Simulation summary

crystal & symmetry & case & theory & remark & result & experimental value \\
\hline
RuPt2AuAl2 & No. 115 & - & hybrid DFT (HSE06) & - & lowest zone-centre optic mode frequency (negative when imaginary) 86.91 cm^-1 & - \\
Y6C3Se2S & No. 12 & P = 3 GPa & hybrid DFT (HSE06) & - & calculated direct band gap 0.727 eV & - \\
kotulskite (PdTe) & P63/mmc & +1% biaxial strain in the (0001) plane, other dimensions held & PET-OMat-S (machine-learned potential) & - & lowest zone-centre optic mode frequency (negative when imaginary) 60.75 cm^-1 & - \\
BaSrCa2O4 & No. 123 & - & DFT (r2SCAN) & - & mean atomic volume 16.9 Å³ per atom & - \\
K3InNb2O8 & No. 164 & - & MACE-MPA-0 (machine-learned potential) & - & mean atomic volume 17.7 Å³ per atom & - \\
KAgZrF6 & No. 149 & - & SCAN0 & - & calculated VBM–CBM gap 6.33 eV & - \\
Na2LaBiTeS3 & No. 6 & - & DFT (PBEsol) & - & total (electronic + ionic) dielectric constant 24.6 & - \\
Se & No. 12 & - & HSE06+D3(BJ) & - & mean atomic volume 26.9 Å³ per atom & Se (P21/c): volume 29.25 Å³/atom (150 K, diffraction) \\
NbCoPb & F-43m & - & DFT (r2SCAN) & - & density 10.95 g/cm³; average distance from each atom to its closest neighbor 2.606 Å; a-axis lattice constant 6.017 Å; ⟨d_NN⟩ (Co site, 8-fold coordination) 2.606 Å & - \\
La4NAsSb2 & No. 10 & - & PET-OMAD-S (machine-learned potential) & - & incompressibility 62 GPa & - \\
TaVIr2O8 & Immm & +0.5% biaxial strain in the (001) plane & optB88-vdW & - & calculated VBM–CBM gap 0.00 eV & - \\
chalcopyrite CuAlTe2 & - & - & DFT (PBEsol) & - & formation energy per atom -0.29 eV per atom & - \\
Ag2GaBO4 & No. 82 & biaxial ε_∥ = +0.75%, (001) plane & DFT (r2SCAN) & without LO-TO splitting & ω_max(Γ) 879 cm^-1 & - \\
ordered GaP0.75As0.25 & No. 166 & - & SCAN+rVV10 & - & formation energy per atom 0.01 eV per atom & - \\
Sc2CrAuC & No. 123 & P = 4 GPa & hybrid DFT (HSE06) & - & magnetic moment per atom 0.52 μB per atom & - \\
Ca5MgLa4 & No. 10 & - & HISS & - & DOS within ~0.4 eV of E_F 0.960 states/eV per atom & - \\